1. B32 lithium aluminide, biaxially strained by +1.5% in the (110) plane: HSE12 calculated band gap 0.00 eV [experiment: unstrained LiAl (NaTl type, Fd-3m): band gap 0 eV (metallic, no gap)]
2. TlBiF6 [R-3m]: MS0 calculated band gap 2.13 eV
3. scheelite scandium vanadate: hybrid DFT (HSE06) calculated band gap 4.12 eV [experiment: ScVO4 (I41/amd): optical gap 3.49 eV (77 K, lowest band of the luminescence excitation spectrum)]
4. Li2HgSe2 [I4/mmm, no. 139]: GW (G₀W₀@PBE) calculated band gap 1.67 eV
5. KAgGa2S4 [I-42m, no. 121]: GW (G₀W₀@PBEsol) calculated band gap 2.15 eV
6. Cd3Zn3Te5Se [Cm, no. 8]: hybrid DFT (HSE06) calculated band gap 1.33 eV
7. LiIBr2 [P6_3/mmc, no. 194]: DD-RSH-CAM calculated band gap 2.51 eV
8. ordered Sr2Cd0.5Hg0.5As2 [Cm, no. 8], biaxially strained by +1% in the (001) plane: DFT (r2SCAN) calculated band gap 0.59 eV